GdScO3 [Pnma] / PBE+U / atomic volume 12.8 Å3/atom [experiment: volume = 12.47 Å³/atom (diffraction)]
nickel aluminate spinel, -1.5% axial strain in the [110] direction / rigid-ion Morse (force field) / atomic volume 9.3 Å3/atom